r2SCAN+D3(BJ)-ATM gives PdCsBr3 (space group C2/m) ((100) biaxial strain, ε = +1.5%) a cell volume per atom of 36.6 Å^3/atom.

optPBE-vdW predicts that Pb3HgSe3Te (space group R3m) (at p = 8 GPa) (remark: doubtful: the gap is so narrow that the bands may be crossed or inverted) has a calculated minimum vertical band gap of 0.147 eV.

DFT-PBEsol predicts that ilmenite-type NbLiO3 ((0001) biaxial strain, ε = +0.5%) has a ΔE vs. the undeformed cell of 0.547 meV atom⁻¹ and an avg. in-plane stress (+ = tension) of 1.576 GPa.

DFT-r2SCAN gives Al4W3 (space group I4/mmm) (lattice parameters set to W3Si4 values) a lowest optical phonon frequency at Γ (imaginary shown as negative) of 92.13 cm-1.

HSE06+D3(BJ) predicts that Ga2ZnTe4 (space group R-3m) has a cell volume per atom of 28.4 Å^3/atom.

DFT-PBEsol gives Ga3NAs2 (space group P3m1) (remark: without LO-TO splitting) an ω_max(Γ) of 599 cm-1.

DFT-PBEsol gives inverse Heusler Fe2CoSi (space group F-43m) a net magnetic moment μ of 1.22 Bohr magnetons per atom. When it is measured, the saturation moment per atom is 1.22 μB (polycrystal, 5 K, SQUID magnetometry at 5 T).

HISS predicts that TiNbGe4 (space group F222) has a cell volume per atom of 15.6 Å^3/atom.